crystal	space group	case	method	remark	result	lab value
WBO4	#141	temperature: 300, grain: 20	r2SCAN+U	-	4-phonon to total scattering rate ratio τ_4ph⁻¹/τ_tot⁻¹ for heat-carrying modes (phonon BTE, r2SCAN+U, 300 K) 3.0 %; phonon mean free path at 50% cumulative lattice thermal conductivity at 300 K (BTE, r2SCAN+U) 147.1 nm	-
AgSe	Pbca	-	r2SCAN	-	cell volume per atom 23.0 Å³/atom	-
spinel magnesium gallate	#227	-	GW (G0W0 from r2SCAN)	-	calculated band-gap energy 6.01 eV	-
Sc2TaC2N	#164	-	revTPSS	-	density 7.42 g cm⁻³; electronic density of states at the Fermi level N(E_F) 0.13 per eV per atom	-
CaCo2GeO6	#148	-	r2SCAN+rVV10	-	bulk modulus B 138 GPa	-
YCoAl5	#123	-	the RPA on formation and cohesion (on r2SCAN's orbitals)	-	cohesive energy in the random-phase approximation 4.00 eV atom⁻¹	-
scandium monocarbide (ScC)	#167	-	PBEsol	-	net spin moment 0.00 μB/atom	-
WBO3	R-3c	-	r2SCAN+U	-	heat of formation -2.18 eV atom⁻¹	-
lanthanum heptatantalate (LaTa7O19)	#188	-	r2SCAN	-	calculated band-gap energy 3.68 eV	-
Sc7Ti2TaN10	#194	-	r2SCAN	-	heat of formation -2.08 eV atom⁻¹	-
BeO	F-43m	(110) surface	r2SCAN	-	specific surface energy 1.66 J m⁻²	-
KCo2As2	#139	-	r2SCAN	-	density 5.33 g cm⁻³; energy above the convex hull of competing phases -53 meV atom⁻¹; cohesive energy 3.58 eV atom⁻¹; electronic density of states at the Fermi level N(E_F) 0.36 per eV per atom	-
Nb2MnCo2NiSb3	Imm2	-	r2SCAN	the magnetic order is undecided	maximum on-site magnetic moment 4.09 μ_B; saturation magnetisation μ_0M_s 0.00 T; absolute value of the spin polarization at E_F 0.00 %; energy advantage of parallel spin alignment over the best alternative arrangement -2 meV per magnetic atom	-
α′-FeCo	-	-	r2SCAN	-	rigidity modulus 118 GPa; elastic modulus (E) 297 GPa	-
Nb7N8(100)	#225	-	r2SCAN	-	specific surface energy 1.26 J m⁻²	-
TiMo2Ge(100)	#225	-	PBEsol	-	E_vac − E_F 3.96 eV	-
Os2HfSi	Fm-3m	temperature: 900, bands: hse06, carriers: holes, doping: 19	r2SCAN's bands fitted to HSE06's (with spin-orbit coupling)	-	bandgap of the input band structure (HSE06 with SOC) 0.94 eV	-
BaSr3Sc2Ga2O10	#190	-	r2SCAN	-	r2SCAN electronic dielectric constant 3.50	-
ErYSe2	#123	-	r2SCAN	-	cell volume per atom 23.3 Å³/atom	-
germanium selenide (GeSe)	#186	-	r2SCAN+rVV10	-	cell volume per atom 25.2 Å³/atom	GeSe (Pnma): volume 22.91 Å³/atom (diffraction)
Rb3Cu5Se5(021)	#20	-	r2SCAN+rVV10	-	specific surface energy 0.34 J m⁻²	-
BiCuTe2	P3m1	(01-12) surface	r2SCAN	-	specific surface energy 0.24 J m⁻²	-
Sc3CO2	#71	-	r2SCAN	-	heat of formation -2.56 eV atom⁻¹	-
TaMo3O8	#1	-	r2SCAN	-	density 7.37 g cm⁻³; energy above the convex hull of competing phases 56 meV atom⁻¹; cohesive energy 6.24 eV atom⁻¹; electronic density of states at the Fermi level N(E_F) 0.16 per eV per atom	-
NH4Na2Tl3Be2InAlF14	#1	-	r2SCAN+rVV10	-	rigidity modulus 17 GPa; elastic modulus (E) 44 GPa	-
BeGeN2	#115	-	HSE06	-	calculated band-gap energy 4.34 eV	BeGeN2 (Pmc21): band gap 4.9 eV (powder, diffuse reflectance)
Ba4Lu4HfO12	#147	-	r2SCAN	-	rigidity modulus 62 GPa; elastic modulus (E) 160 GPa	-
ordered In0.5Al0.5P	#115	-	r2SCAN+rVV10	-	bulk modulus B 81 GPa	-
calcium metavanadate (CaV2O6)	#107	-	GW (G0W0 from r2SCAN)	-	calculated band-gap energy 1.27 eV	-
Os15PdSi16	#146	-	r2SCAN	-	rigidity modulus 73 GPa; elastic modulus (E) 195 GPa	-
Ca2Y4Te5Cl2	#166	-	r2SCAN+rVV10, from the optical spectrum	-	free-carrier plasma energy 3.08 eV	-
YTc2	Pbcm	-	r2SCAN	-	density 8.56 g cm⁻³; energy above the convex hull of competing phases -140 meV atom⁻¹; cohesive energy 5.72 eV atom⁻¹; electronic density of states at the Fermi level N(E_F) 0.87 per eV per atom	-